BaCo2(P2O7)2 in P-1 / r2SCAN+U (remark: without LO-TO splitting) / highest zone-center phonon 1204 cm⁻¹
monoclinic silver titanium oxide Ag<sub>2</sub>Ti<sub>4</sub>O<sub>9</sub> in C2/m / r2SCAN (remark: without LO-TO splitting) / highest zone-center phonon 953 cm⁻¹
rhombohedral Ag<sub>6</sub>F<sub>12</sub>Si in R-3 / r2SCAN (remark: without LO-TO splitting) / highest zone-center phonon 679 cm⁻¹
orthorhombic rubidium tetrachlorocuprate (Rb<sub>2</sub>CuCl<sub>4</sub>) in Cmce / r2SCAN+rVV10 (remark: without LO-TO splitting) / highest zone-center phonon 302 cm⁻¹
tetragonal hafnium nickel ruthenium antimonide Hf<sub>2</sub>NiRuSb<sub>2</sub> in I-42d / r2SCAN (remark: without LO-TO splitting) / highest zone-center phonon 231 cm⁻¹
orthorhombic AsCdNaO<sub>4</sub> in Pnma / r2SCAN (remark: without LO-TO splitting) / highest zone-center phonon 873 cm⁻¹
Pr3Si2O7Cl3 in P21 / r2SCAN (remark: without LO-TO splitting) / highest zone-center phonon 1066 cm⁻¹
K2CdP2O7 in C2/c / r2SCAN (remark: without LO-TO splitting) / highest zone-center phonon 1160 cm⁻¹
sodalite-type As<sub>3</sub>Be<sub>3</sub>ClLi<sub>4</sub>O<sub>12</sub> / r2SCAN (remark: without LO-TO splitting) / highest zone-center phonon 937 cm⁻¹
Zn3MnTe4 in P-43m / r2SCAN+rVV10 (remark: without LO-TO splitting) / highest zone-center phonon 202 cm⁻¹
orthorhombic EuKO<sub>4</sub>P in Pnma / r2SCAN (remark: has imaginary modes; without LO-TO splitting) / highest zone-center phonon 1082 cm⁻¹
monoclinic CaFe<sub>2</sub>O<sub>12</sub>Si<sub>4</sub> in C2 / r2SCAN+U (remark: without LO-TO splitting) / highest zone-center phonon 1054 cm⁻¹
La2(CN2)3 in C2/m / r2SCAN (remark: without LO-TO splitting) / highest zone-center phonon 2063 cm⁻¹; vs expt.: La2(CN2)3 (C2/c): highest zone-centre phonon 2029 cm⁻¹ (powder, FT-IR in KBr pellet)
cubic sodium molybdate (Na<sub>2</sub>MoO<sub>4</sub>) in Fd-3m / r2SCAN (remark: without LO-TO splitting) / highest zone-center phonon 910 cm⁻¹; vs expt.: highest zone-centre phonon 888 cm⁻¹ (cubic spinel, powder, 300 K, Raman spectroscopy)
monoclinic silver magnesium indium selenide AgMgInSe<sub>3</sub> in Cm / r2SCAN+rVV10 (remark: without LO-TO splitting) / highest zone-center phonon 301 cm⁻¹
orthorhombic barium tin telluride BaSn<sub>4</sub>Te<sub>5</sub> in Immm / r2SCAN+rVV10 (remark: has imaginary modes; without LO-TO splitting) / highest zone-center phonon 167 cm⁻¹
ThCr2Si2-type As<sub>2</sub>BaRh<sub>2</sub> / r2SCAN (remark: without LO-TO splitting) / highest zone-center phonon 244 cm⁻¹
monoclinic cesium zirconium oxide Cs<sub>4</sub>ZrO<sub>4</sub> in P2<sub>1</sub>/c / r2SCAN+rVV10 (remark: without LO-TO splitting) / highest zone-center phonon 688 cm⁻¹
tetragonal BeP<sub>4</sub>Si<sub>2</sub>Zn in I-4 / r2SCAN (remark: without LO-TO splitting) / highest zone-center phonon 558 cm⁻¹
orthorhombic magnesium mercury selenide MgHgSe<sub>2</sub> in Pmn2<sub>1</sub> / r2SCAN+rVV10 (remark: without LO-TO splitting) / highest zone-center phonon 290 cm⁻¹
monoclinic AsGeNaO<sub>5</sub> in C2/c / r2SCAN (remark: without LO-TO splitting) / highest zone-center phonon 926 cm⁻¹
Ba2PtO3 in Immm / r2SCAN (remark: has imaginary modes; without LO-TO splitting) / highest zone-center phonon 534 cm⁻¹
monoclinic diindium tritelluride (In<sub>2</sub>Te<sub>3</sub>) in Cc / r2SCAN+rVV10 (remark: without LO-TO splitting) / highest zone-center phonon 191 cm⁻¹
tetragonal Ba<sub>2</sub>BiCa<sub>2</sub>OSb in I4mm / r2SCAN+rVV10 (remark: without LO-TO splitting) / highest zone-center phonon 294 cm⁻¹
Ni2Zn3Ge in Fd-3m / r2SCAN (remark: without LO-TO splitting) / highest zone-center phonon 303 cm⁻¹
Sr2CrTaO6 in Fm-3m / PBEsol+U (remark: has imaginary modes; without LO-TO splitting) / highest zone-center phonon 860 cm⁻¹
orthorhombic CoCl<sub>2</sub>·H<sub>2</sub>O in Pna2<sub>1</sub> / r2SCAN+U+rVV10 (remark: without LO-TO splitting) / highest zone-center phonon 3638 cm⁻¹
LaMg3Sb3 in R-3 / r2SCAN+rVV10 (remark: without LO-TO splitting) / highest zone-center phonon 265 cm⁻¹
triclinic KH<sub>2</sub>C<sub>10</sub>O<sub>8</sub>S<sub>4</sub> in P-1 / r2SCAN (remark: without LO-TO splitting) / highest zone-center phonon 1765 cm⁻¹
Heusler InPd<sub>2</sub>Sc / r2SCAN (remark: without LO-TO splitting) / highest zone-center phonon 211 cm⁻¹
tetragonal AlAsO<sub>6</sub>V in P4<sub>2</sub>nm / r2SCAN+U (remark: without LO-TO splitting) / highest zone-center phonon 839 cm⁻¹
tetragonal bismuth indium sulfide BiIn<sub>2</sub>S<sub>4</sub> in P4/nnc / r2SCAN+rVV10 (remark: without LO-TO splitting) / highest zone-center phonon 355 cm⁻¹